{"compound": "MgZn₂O₃", "space_group": "No. 164", "method": "HSE06", "calculated VBM–CBM gap [eV]": 3.70, "experiment": "MgZn2O3 (alloy, P63mc): band gap 3.99 eV (film, optical transmission)"}